Simulation summary

We ran DFT (r2SCAN) on NbBiAg$_{2}$O$_{6}$ (No. 146) and found that its magnetic moment per atom is 0.00 Bohr magnetons per atom.
We ran DFT (r2SCAN) on Ni$_{3}$V$_{2}$Ta$_{4}$Si$_{3}$ (No. 38) (remark: the magnetic order is undecided) and found that its maximum local magnetic moment is 0.35 μ_B, its magnetization is 0.00 T, its absolute spin polarisation at the Fermi level is 0.0 % and its energy by which FM order is favored over the best competing order is -1.1 meV per magnetic atom.
We ran DFT (r2SCAN) on NpFe2Ge2 (C2/m) and found that its magnetic moment per atom is 0.00 Bohr magnetons per atom.
We ran DFT (r2SCAN) on λ-praseodymium borate (remark: 4f levels left out) and found that its calculated bandgap is 5.21 eV.
We ran DFT (r2SCAN) on gadolinium oxyhydroxide (GdO(OH)) (No. 19) and found that its density ρ is 7.02 g cm⁻³, its E$_{compound}$ − E$_{competing}$ phases is 21 meV per atom and its atomization energy per atom is 5.77 eV/atom.
When VCaHO$_{2}$ (No. 123) is calculated with hybrid DFT (HSE06), the magnetic moment per atom is 0.00 Bohr magnetons per atom.
We ran r2SCAN+U on RuCrMn$_{2}$O$_{6}$ (No. 146) and found that its calculated bandgap is 0.68 eV.
We ran DFT (r2SCAN) on CuTaS2 (R3m) and found that its shear modulus is 64 GPa and its elastic modulus is 165 GPa.
When Ni$_{5}$LaP$_{3}$ (No. 63) is calculated with DFT (r2SCAN), the density ρ is 7.25 g cm⁻³, the E$_{compound}$ − E$_{competing}$ phases is -77 meV per atom, the atomization energy per atom is 5.01 eV/atom and the total DOS at the Fermi energy is 0.64 per eV per atom.
We ran DFT-PBE on PbCu$_{2}$La$_{2}$ (No. 127) and found that its density ρ is 8.09 g cm⁻³, its E$_{compound}$ − E$_{competing}$ phases is 37 meV per atom, its atomization energy per atom is 4.05 eV/atom and its total DOS at the Fermi energy is 0.68 per eV per atom.
We ran hybrid DFT (HSE06) on HfCaN$_{2}$ (No. 166) and found that its magnetic moment per atom is 0.00 Bohr magnetons per atom.
We ran DFT (r2SCAN) on Fe$_{4}$Sr$_{4}$O$_{11}$ (No. 47) and found that its mean atomic volume is 11.9 Å3/atom. Experimentally, Fe4Sr4O11 (Cmmm) has a volume of 12.17 Å³/atom (diffraction).
When cesium tetrachlorogallate (CsGaCl$_{4}$) (No. 11) is calculated with optB86b-vdW, the calculated bandgap is 4.21 eV.
When In$_{4}$NaBr$_{5}$ (No. 71) (gap: HSE06, wavelength: 589, thickness: 500) is calculated with r2SCAN+rVV10 with independent particles and HSE06's gap, at long wavelengths, the static refractive index in the independent-particle approximation is 2.58 and the zero-frequency birefringence at the independent-particle level is 0.240.
We ran DFT (r2SCAN) on Pd$_{3}$Se$_{2}$S$_{4}$ (No. 2) and found that its mean atomic volume is 22.6 Å3/atom.
When Be$_{2}$Ru$_{3}$Lu (No. 191) is calculated with DFT (r2SCAN), the density ρ is 9.64 g cm⁻³, the atomization energy per atom is 5.34 eV/atom and the total DOS at the Fermi energy is 0.66 per eV per atom.
We ran r2SCAN+U on KCoVO$_{4}$·H$_{2}$O (No. 31) and found that its density ρ is 3.28 g cm⁻³.
When CuSrBa$_{3}$O$_{5}$ (No. 59) is calculated with DFT (r2SCAN), the magnetic moment per atom is 0.00 Bohr magnetons per atom.
We ran DFT (r2SCAN) on SnTi$_{2}$ (No. 194) and found that its density ρ is 6.52 g cm⁻³, its E$_{compound}$ − E$_{competing}$ phases is 14 meV per atom and its atomization energy per atom is 4.58 eV/atom.
When AlBaGeH (No. 156) is calculated with hybrid DFT (HSE06), the calculated smallest direct band-gap energy E$_{g}$,dir is 1.67 eV and the density ρ is 4.62 g cm⁻³.
When Pd$_{3}$CuK$_{2}$O$_{6}$ (No. 166) is calculated with DFT (r2SCAN), the mean atomic volume is 16.0 Å3/atom.
We ran PBEsol+DMFT at 600 K with a fixed double counting on ThCo2Ge2 (I4/mmm) (double counting: fixed, kelvin: 600) and found that its smaller of the magnetic-ion shares of the valence and conduction band edge states in DMFT, taken as 0 when no gap exists or a wide band sets it is 0.0 %.
We ran r2SCAN+D4 on C5H10PN (Pm) and found that its formation energy per atom is -0.07 eV/atom.
We ran hybrid DFT (HSE06) on strontium hydride chloride (SrHCl) (No. 129) and found that its calculated smallest direct band-gap energy E$_{g}$,dir is 5.05 eV.